DFT results

Compound & Space group & System & Method & Remark & Volume [Å³/atom] & expt. \\
\hline
Al$_2$GaInN$_4$ & Pmm2 & - & GGA-PBEsol & - & 11.8 & - \\
ZnPbTe$_2$ & R$\bar{3}$m & under 1 GPa & GGA-PBEsol & - & 26.9 & - \\
hafnium(IV) oxide (HfO$_2$) & C2/m & - & GGA-PBE & - & 14.8 & HfO2 (P21/c): volume = 11.53 Å³/atom (diffraction) \\
Pb$_2$SeTe & R$\bar{3}$m & - & DFT-LDA & - & 29.7 & - \\
dipotassium sodium aluminum hexafluoride (K$_2$NaAlF$_6$) & Fm$\bar{3}$m & - & MACE-MPA-0+D3(BJ) (machine-learned potential) & - & 13.6 & volume = 13.36 Å³/atom (diffraction) \\
LiNO3 & R-3c & +2.25% uniaxial strain along [11-20] & GGA-PBEsol & - & 9.6 & - \\
PdSc$_2$O$_3$S & P$\bar{6}$m2 & - & PET-OMat-S (machine-learned potential) & doubtful: it relaxed to a cell whose proportions differ from the given one's by over 8% & 16.1 & - \\
FeMnBa$_2$O$_6$ & P4/mmm & uniaxial strain ∥ [100]: -2.4% & PET-OMat-S (machine-learned potential) & - & 12.9 & - \\
perovskite sodium trifluorozincate & - & - & GGA-PBEsol & - & 11.7 & volume = 11.72 Å³/atom (293 K, diffraction) \\
HgMgI$_4$ & P$\bar{4}$m2 & under biaxial strain of -0.75% in the (001) plane & CHGNet 0.3.0+D3(BJ) (machine-learned potential) & - & 39.0 & - \\
SnTiSr$_2$O$_6$ & P4/mmm & under 5 GPa & rigid-ion Morse (force field) & - & 12.4 & - \\
GeSi$_2$ & P3m1 & uniaxial strain ∥ [0001]: -1% & Tersoff (force field) & - & 20.7 & - \\
Pb6S5Se & C2/m & +3% biaxial strain in the (001) plane & GGA-PBEsol & - & 27.0 & - \\
Co$_9$Ta$_2$Ti & P4/mmm & under 7.5 GPa & LAK & - & 11.7 & - \\
MgNi$_3$O$_4$ & Pm$\bar{3}$n & - & r2SCAN meta-GGA & - & 9.2 & - \\
SnCdSb$_2$ & R3m & under biaxial strain of -4.5% in the (0001) plane & GGA-PBEsol & - & 32.7 & - \\
WTiC & P3m1 & - & GGA-PBE & - & 12.6 & - \\
Zr$_2$PbCaO$_6$ & Pmm2 & - & SevenNet-l3i5 (machine-learned potential) & - & 15.0 & - \\
TiHfSrPbO$_6$ & F$\bar{4}$3m & - & WC & - & 12.9 & - \\
Ni$_4$PtFe$_3$ & P4/mmm & uniaxial strain ∥ [001]: -0.5% & GGA-PBEsol & - & 11.4 & - \\
B$_5$N$_2$P$_3$ & Imm2 & - & GGA-PBEsol & - & 9.1 & - \\
AlGaP$_2$ & R3m & - & PET-OMat-S (machine-learned potential) & - & 20.9 & - \\
geikielite (MgTiO3) & R-3 & - & LAK & - & 10.4 & volume = 10.25 Å³/atom (diffraction) \\
TaHfC$_2$ & P4/mmm & - & GGA-PBE & - & 11.8 & - \\